DFT results

Compound & Space group & Case & experiment & Method & Remark & Result \\
\hline
3R-AgScO$_2$ & - & - & - & MS2 & - & reciprocal of the direction-averaged inverse hole effective mass 0.645 m0 \\
CuAu-ordered In$_{0.5}$Ga$_{0.5}$P & - & (001)-plane biaxial strain: +1% & - & DFT-PBE & - & elastic strain energy 1.422 meV atom⁻¹; mean in-plane stress σ$_∥$ (positive = tensile) 1.004 GPa \\
SiGe$_2$N$_4$ & P2$_1$/m & +6.75% shear, axes [001] and [010] & - & MS2 & - & reciprocal of the direction-averaged inverse hole effective mass 1.308 m0 \\
Co4GeSi3 & R3 & -2.25% biaxial strain in the (0001) plane & - & DFT-PBE & - & perpendicular strain ε$_⊥$ along the (0001) normal 1.903 % \\
Al$_2$TlKCl$_8$ & Cmmm & - & - & RPBE & - & electron effective mass 0.69 m0 \\
SrTl & Pm-3m & - & volume 32.58 Å³/atom (diffraction) & DFT-r2SCAN & doubtful & volume per atom 34 Å³ per atom \\
ScAlN2 & P4/mmm & +1.5% shear strain between [100] and [001] & - & DFT-r2SCAN & - & reciprocal of the direction-averaged inverse hole effective mass 0.352 m0; elastic strain energy 1.535 meV atom⁻¹; shear stress 3.277 GPa \\
TlScCs$_2$Cl$_6$ & Fm$\bar{3}$m & - & - & DFT (LDA) & - & electron effective mass 1.28 m0 \\
B2 FeCo & Pm$\bar{3}$m & - & volume 11.66 Å³/atom (diffraction) & PW91 & - & volume per atom 12 Å³ per atom \\
BiLiO$_2$ & P4mm & - & - & vdW-DF2 & - & electron effective mass 0.51 m0 \\
RuSrO$_3$ & Pm$\bar{3}$m & using the SrHfO$_3$ cell parameters & unstrained RuSrO3 (orthorhombic perovskite, Pnma): saturation moment per atom 0.32 μB (single crystal, magnetization) & DFT-PBE & - & magnetic moment 0.5 μ_B/atom \\
FeB$_2$ & P6/mmm & +2.4% strain along [0001], no Poisson relaxation & - & CHGNet 0.3.0 (machine-learned potential) & - & elastic strain energy 2.684 meV atom⁻¹; axial stress under uniaxial loading (tensile positive) 4.228 GPa \\
MnTiSr$_2$O$_6$ & P4/mmm & at 8 gigapascals & - & PBE+U & not the ground state & magnetic moment 0.3 μ_B/atom \\
TiMg$_2$GeO$_6$ & R3 & - & - & SevenNet-l3i5+D3(BJ) (machine-learned potential) & - & elastic stiffness coefficient c$_{44}$ 76.06 GPa; Poisson's ratio (Hill) 0.293; longitudinal wave velocity of the polycrystalline aggregate 8.112 km/s; aggregate shear-wave velocity V$_S$ 4.391 km/s; Debye temperature Θ$_D$ from the average sound velocity 674.9 K \\
ZrC & P6$_3$/mmc & at 5 gigapascals & - & DFT-r2SCAN & without LO-TO splitting & ω$_{max}$(Γ) 635 1/cm \\
WMo3S6Se2 & P3m1 & +4.5% biaxial strain in the (0001) plane & - & GFN1-xTB (tight binding) & - & elastic strain energy 40.03 meV atom⁻¹; mean in-plane stress σ$_∥$ (positive = tensile) 7.360 GPa \\
ordered Si$_{0.5}$Ge$_{0.5}$ & P$\bar{3}$m1 & uniaxial [0001] strain of -4.5% & - & DFT-PBEsol & - & lattice parameter along the a axis 3.956 Å; c 12.28 Å; mass density 4.019 g/cm³; average distance from each atom to its closest neighbor 2.355 Å; distance from germanium to the closest atom in its first coordination shell 2.370 Å; distance from Ge to its farthest first-shell neighbor 2.400 Å \\
W2MoReSe8 & P3m1 & -1% uniaxial strain along [1-100] & - & PBE+D3(BJ) & - & DOS near E$_F$ (about ±0.4 eV) 0.250 states/eV per atom; spin polarization near the Fermi level 5.15 %; largest single-site spin moment (m$_{max}$) 0.119 Bohr magnetons; elastic strain energy 1.128 meV atom⁻¹; axial stress under uniaxial loading (tensile positive) -1.545 GPa \\
wurtzite InN & P63mc & +2.4% shear strain between [0001] and [1-100] & - & DFT-PBEsol & - & average distance from each atom to its closest neighbor 2.155 Å; distance from indium to the closest atom in its first coordination shell 2.155 Å; distance from In to its farthest first-shell neighbor 2.166 Å \\
Ga$_4$CoTh & Cmcm & uniaxial [001] strain of -1.5% & - & DFT-r2SCAN & - & elastic strain energy 1.492 meV atom⁻¹; axial stress under uniaxial loading (tensile positive) -1.887 GPa \\
Sc2GaN3 & I4/mmm & on the lattice of Sc2AlN3 & - & DFT-PBE & - & K$_0$ 226 GPa \\
TiZr$_2$HfO$_8$ & Pm & (001)-plane biaxial strain: -2.4% & - & DFT-PBEsol & - & distance from Zr to its farthest first-shell neighbor 2.234 Å; perpendicular strain ε$_⊥$ along the (001) normal 2.124 % \\
Tl$_3$ClBr$_2$ & P$\bar{6}$m2 & (0001)-plane biaxial strain: -2.4% & - & PET-MAD-S 1.6 (machine-learned potential) & without LO-TO splitting & ω$_{max}$(Γ) 147 1/cm \\
BaSrZr2O6 & P4/mmm & - & - & DFT-PBEsol & - & formation energy -3.4 eV/atom \\
C & - & two-dimensional structure, uniaxial Δa/a$_0$ = -1.5%, with a the shortest lattice vector & - & DFT-PBE & doubtful & work function 4.2 eV \\
SnO$_2$ & P6$_4$22 & - & SnO2 (P42/mnm): volume 11.92 Å³/atom (diffraction) & MACE-MPA-0 (machine-learned potential) & - & volume per atom 23 Å³ per atom \\
ordered SnS$_{0.25}$Se$_{0.75}$ & Pm & - & - & rev-vdW-DF2 & - & volume per atom 27 Å³ per atom \\
LiCu$_4$PBi$_2$ & P4/mmm & - & - & DFT-PBEsol & - & volume per atom 20 Å³ per atom \\
8H-ZnS & - & uniaxial [0001] strain of +3% & unstrained ZnS (F-43m): highest zone-centre phonon 277 cm⁻¹ (Raman scattering at room temperature) & DFT-r2SCAN & without LO-TO splitting & ω$_{max}$(Γ) 332 1/cm \\
CdI$_2$ & - & two-dimensional structure & - & vdW-DF-cx & - & electron affinity χ 3.6 eV \\
NbBiTe2 & P-3m1, No. 164 & - & - & PET-OMAD-S (machine-learned potential) & without LO-TO splitting & ω$_{max}$(Γ) 249 1/cm \\
AgPtRu$_2$ & P3m1 & at 8 gigapascals & - & DFT (LDA) & - & volume per atom 14 Å³ per atom \\